First-principles data

Within r²SCAN, CaMgB4 in No. 65 is found to have a volume of 11 Å³/atom.
In4GeTe4 in No. 82 was studied in r2SCAN+rVV10, where its volume equals 34 Å³/atom.
Zn35Pd2O39 in No. 143 was studied in HSE, where its volume equals 12 Å³/atom.
michenerite (BiPdTe) was studied in r²SCAN, where its volume equals 25 Å³/atom.
BaPdPt2 in No. 194 was studied in r²SCAN, where its volume equals 20 Å³/atom.
AgInHfS4 in Imma was studied in r2SCAN+rVV10, where its volume equals 22 Å³/atom.
Within r2SCAN+rVV10, Rb8HBr4F3 in No. 166 is found to have a volume of 30 Å³/atom.
Within r²SCAN, KNb8O14 in No. 194 is found to have a volume of 13 Å³/atom.
KLu2Sc3Ir4Au2 in No. 123 was studied in r²SCAN, where its volume equals 19 Å³/atom.
Within r²SCAN, Cu2CdGaO4 in No. 121 is found to have a volume of 11 Å³/atom.
Al2SiO4F2 in Pnma was studied in r²SCAN, where its volume equals 10 Å³/atom. As measured, it has a volume of 9.57 Å³/atom (298 K, diffraction).
NaLi2Cu3Zn2Al6S14 in C222 was studied in HSE, where its volume equals 20 Å³/atom.
La2Mo2O7 in No. 58 was studied in r2SCAN+U, where its volume equals 13 Å³/atom. In experiments on it, the volume is 13.05 Å³/atom (diffraction).
Within HSE, AgHfF7 in No. 4 is found to have a volume of 14 Å³/atom.
Sc2TiC2Bi2 in R-3m was studied in r2SCAN+D4, where its volume equals 19 Å³/atom.
Within GGA-PBEsol, Hf3Zr7TlC9Sb in No. 156 is found to have a volume of 14 Å³/atom.